Calculated properties

- monoclinic Ta3NbO8 (space group Cm): GGA-PBEsol volume 12.9 Å³/atom
- rhombohedral Ti2Hf2C3N (space group R-3m): r²SCAN volume 11.1 Å³/atom
- Fe3Co3Ga2C (space group P4mm), at 6 GPa: GGA-PBE volume 10.8 Å³/atom
- V2Se5 (space group I4/mmm), at 6 GPa: GGA-PBEsol volume 22.9 Å³/atom
- TiO2 (space group P3221), +1.6% uniaxial strain along [1-100]: r²SCAN volume 19.9 Å³/atom; vs experiment: unstrained TiO2 (P42/mnm): volume 10.40 Å³/atom (diffraction)
- CrN (space group P63/mmc): GGA-PBE volume 8.1 Å³/atom; vs experiment: CrN (Fm-3m): volume 8.92 Å³/atom (diffraction)
- monoclinic Ge2Si3 (space group C2/m), -1.2% biaxial strain in the (001) plane: GFN1-xTB (tight binding) volume 22.6 Å³/atom
- cubic Mg2AgAu (space group Fm-3m): MACE-MPA-0 (machine-learned potential) volume 18.1 Å³/atom
- cubic dititanium carbide, -1.6% biaxial strain in the (110) plane: GGA-PBEsol volume 12.7 Å³/atom
- orthorhombic GeSi7 (space group Amm2): GFN1-xTB (tight binding) volume 22.3 Å³/atom
- Ge4S2SeTe (space group Pm): r²SCAN+rVV10 volume 23.6 Å³/atom
- beta-titanium: r²SCAN volume 17.2 Å³/atom; vs experiment: volume 17.68 Å³/atom (298 K, diffraction)
- orthorhombic Ga2In2SeTe3 (space group Fmm2), at 1.5 GPa: LAK volume 31.2 Å³/atom
- GaAlP2 (space group P-4m2), +1.5% biaxial strain in the (001) plane: rSCAN volume 20.8 Å³/atom
- zinc-blende GaAs (space group F-43m): GGA-PBE volume 24.0 Å³/atom; vs experiment: volume 22.59 Å³/atom (diffraction)
- orthorhombic NiCoGeSi (space group Pmn21), -1.2% uniaxial strain along [010]: SevenNet-0 (machine-learned potential) volume 12.6 Å³/atom